DFT results

| compound | symmetry | system | functional | remark | volume [Å³/atom] | experiment |
|---|---|---|---|---|---|---|
| GaAlN2 | P3m1 | -1% biaxial strain in the (0001) plane | DFT (PBEsol) | - | 10.8 | - |
| CuAu-I ordered As2GaIn | P-4m2 | - | DFT-LDA | - | 24.9 | - |
| Ge2Si4VW2 | C2/m | - | DFT (PBEsol) | - | 13.7 | - |
| Cd4S3Te | Cm | at 4 GPa | CHGNet 0.3.0 (machine-learned potential) | - | 26.4 | - |
| K | Im-3m | at 1 GPa | PET-MAD-S 1.6 (machine-learned potential) | - | 60.8 | K (Im-3m) at ambient pressure: volume 72.23 Å³/atom (78 K, diffraction) |
| Pb4SSe2Te | Pm | - | PET-OMat-S (machine-learned potential) | doubtful: it relaxed to a cell whose proportions differ from the given one's by over 8% | 37.4 | - |
| F7NaNi2Sr | Imma | - | PBE+U | - | 13.4 | - |
| Ge3Si5 | Cm | at 4 GPa | GFN1-xTB (tight binding) | - | 21.8 | - |
| CNZr2 | P4/mmm | -3% uniaxial strain along [001] | DFT (PBEsol) | - | 12.0 | - |
| HfMnPb | P-62c | - | DFT (PBE) | - | 19.6 | - |
| alpha-quartz O2Si | - | +1% uniaxial strain along [1-100] | non-SCC DFTB (tight binding) | - | 12.4 | unstrained O2Si (P3221): volume 12.56 Å³/atom (diffraction) |
| Cu7KO4 | C2/m | - | DFT (PBE) | - | 15.1 | - |
| NbSi4W | C2/m | -1% biaxial strain in the (001) plane | DFT (PBEsol) | - | 13.7 | - |
| Al2GaIn2Sb5 | R3m | +1% uniaxial strain along [1-100] | PET-MAD-S 1.6 (machine-learned potential) | - | 31.7 | - |
| rock salt MgO | - | +2.4% biaxial strain in the (001) plane | DFT-LDA | - | 9.5 | unstrained MgO (Fm-3m): volume 9.34 Å³/atom (diffraction) |
| Ge2PbSn | R3m | - | DFT (PBEsol) | - | 30.1 | - |
| CuIn | R-3m | at 15 GPa | DFT-LDA | - | 14.8 | - |
| Co3Ir2Si10 | R-3m | - | DFT (PBEsol) | - | 13.6 | - |
| Sn3SSe5 | P3m1 | -1.5% uniaxial strain along [0001] | PET-OMat-S+D3(BJ) (machine-learned potential) | - | 24.8 | - |
| Na | Im-3m | - | DFT (PBE) | - | 37.3 | volume 37.98 Å³/atom (78 K, diffraction) |
| InPb | Pm-3m | - | PET-OMat-S (machine-learned potential) | - | 30.0 | - |
| AlGa2InSe6 | R3 | +1.6% biaxial strain in the (0001) plane | PET-MAD-S 1.6 (machine-learned potential) | - | 22.7 | - |
| Al2CoNb | P4/mmm | - | DFT (PBEsol) | - | 14.1 | - |
| CsLiNb2O6 | R32 | - | DFT (PBEsol) | - | 13.0 | - |